First-principles data

Formula	Symmetry	System	Theory	Remark	Result	expt.
Ba2RuInO6	Fm-3m	+1.5% biaxial strain in the (111) plane, other dimensions held	AM05	not the ground state	largest atomic spin magnetic moment 1.823 μ_B	-
La2FeAlO6	I4/m	+3% biaxial strain in the (001) plane, other dimensions held	HLE17	not the ground state	largest atomic spin magnetic moment 4.006 μ_B	-
LaFeF6	Fm-3m	-1.6% biaxial strain in the (110) plane	r²SCAN+SOC	-	largest atomic spin magnetic moment 4.297 μ_B; maximum on-site orbital magnetic moment (absolute value) 0.008 μ_B	-
YCoF6	R-3	on the lattice of InCoF6	HLE17	-	largest atomic spin magnetic moment 3.132 μ_B	-
Fr2MnI6	Fm-3m	-	LAK	-	largest atomic spin magnetic moment 3.689 μ_B	-
MnO	Cmc21	-	LDA+U	-	largest atomic spin magnetic moment 4.455 μ_B	MnO (rock-salt, Fm-3m): ordered moment = 4.7 μB (for Mn)
CuV2O6	P-1	+1% uniaxial strain along [001], other dimensions held	HSE06	-	largest atomic spin magnetic moment 0.771 μ_B; energy relative to the unstrained structure 0.499 meV atom⁻¹; uniaxial stress σ (positive in tension) 1.235 GPa	unstrained CuV2O6 (triclinic, P-1): ordered moment = 0.7 μB (for Cu, 0 K, powder neutron diffraction with NMR extrapolation)
Pb2MnTeO6	Fm-3m	on the lattice of Ba2MnTeO6	HSE06	-	largest atomic spin magnetic moment 4.449 μ_B	-
AgNi2AlO4	I-42m	+2.4% biaxial strain in the (110) plane	HSE06	-	largest atomic spin magnetic moment 1.739 μ_B; energy relative to the unstrained structure -124.7 meV atom⁻¹; average in-plane normal stress (+ tensile, − compressive) 0.213 GPa	-
Ni2SiO4	Fd-3m	-1.6% biaxial strain in the (110) plane	Hartree-Fock	-	largest atomic spin magnetic moment 1.899 μ_B; energy relative to the unstrained structure 6.855 meV atom⁻¹; average in-plane normal stress (+ tensile, − compressive) -7.292 GPa	unstrained Ni2SiO4 (Pnma): ordered moment = 2.03 μB (for Ni, 2 K, neutron powder diffraction)
Fe2P2O7	C2/m	-	SCAN	-	largest atomic spin magnetic moment 3.692 μ_B	-
Co2GeS4	I-42m	-	vdW-DF-cx	-	largest atomic spin magnetic moment 1.811 μ_B	-
Cu2MnSiSe4	I-42m	-0.8% biaxial strain in the (001) plane	r2SCAN	-	largest atomic spin magnetic moment 4.409 μ_B; energy relative to the unstrained structure 0.715 meV atom⁻¹; average in-plane normal stress (+ tensile, − compressive) -0.670 GPa	-
NiSnF6	R-3	-2% uniaxial strain along [0001]	LAK	-	largest atomic spin magnetic moment 1.805 μ_B	-
Ba2OsBiO6	R-3	at 3 GPa	r2SCAN	not the ground state	largest atomic spin magnetic moment 1.616 μ_B	-
Mn2CoAl	F-43m	+3% biaxial strain in the (110) plane, other dimensions held	rev-vdW-DF2	-	largest atomic spin magnetic moment 3.272 μ_B	-